Computed values

r²SCAN gives a Cd2CuP2O8(001) slab in #2 (film 19.5 angstroms in thickness) a computed band gap of 1.7 eV. LDA predicts that brookite TiO2 in Pbca has a computed band gap of 2.2 eV. In experiments on it, the band gap is 3.2 eV (brookite, approximate). HSE06 predicts that a ScZr8(001) slab in #139 (film 8.8 angstroms in thickness) has a computed band gap of 0.0 eV. HSE06 predicts that a Ca2CdAs2(110) slab in #36 (film 12.4 angstroms in thickness) has a computed band gap of 1.2 eV. Experiment gives bulk Ca2CdAs2 (Cmc21) a band gap of 1.0 eV (UV/vis absorption). HISS+SOC predicts that the (001) surface of SrPo in Fm-3m (13.5 Å film) has a computed band gap of 1.9 eV. PBEsol gives a Ta5Mo2(0001) slab in #166 (film 19.5 angstroms in thickness) a computed band gap of 0.0 eV. LDA predicts that a (010)-cut slab of SrLa5Ag6 (t_film ≈ 8 Å, surface ∥ parent {110}_cubic) has a computed band gap of 0.0 eV. SG4 predicts that a free-standing 2D crystal of Bi2Sb2Se3Te3 in #10 (2 monolayers) has a computed band gap of 0.2 eV. HSE06 gives the (100) surface of InMnF3 in Ama2 (6.1 Å film) (remark: not the ground state) a computed band gap of 3.8 eV. mBEEF gives Sn2CdPb2SeTe4 in #38 a computed band gap of 0.0 eV. HSE06 gives MgCdZnHgS4 in #82 a computed band gap of 2.4 eV. HSE06 predicts that Mg4Pb4TeS3Se4 in #1 has a computed band gap of 1.3 eV. HSE06 gives a SnGe(10-10) slab in #186 (15.0 Å film with H-terminated surfaces) a computed band gap of 0.7 eV. HISS gives an AlB2N2P(100) slab in #119 (film 4.5 angstroms in thickness) a computed band gap of 0.0 eV. HSE06 gives the (001) surface of NbCoAl in Pnma (10.9 Å film) a computed band gap of 0.0 eV. GW (G0W0@r²SCAN) gives a sheet of PtS2Cl2 in C2/m (1 layer) a computed band gap of 2.1 eV. N12-SX gives the (11-20) surface of Rb4SeTe in R-3m (5.8 Å film) a computed band gap of 2.3 eV. r²SCAN+D3(BJ) predicts that a free-standing 2D crystal of In2Ga4Te5Se in #8 (2 monolayers) has a computed band gap of 1.6 eV. HISS predicts that a (100)-cut slab of Mg2TaN3 (~10 Å thick ({11-20} of the parent hexagonal lattice), outermost Mg replaced by Zn) has a computed band gap of 4.1 eV. HSE06 gives a ScZrRuFe(110) slab in #216 (film 4.5 angstroms in thickness) a computed band gap of 0.0 eV. PBEsol gives the (001) surface of GdRuO4 in P21/c (7.2 Å film) (remark: not the ground state; doubtful) a computed band gap of 0.3 eV. HISS predicts that a SnGeSeTe(010) slab in #160 (film 4.2 angstroms in thickness) has a computed band gap of 1.5 eV. AM05 gives the (100) surface of Rb2TlBr3 in Immm (9.5 Å film) a computed band gap of 3.7 eV. WC gives MnRhPtAl in #216 a computed band gap of 0.0 eV.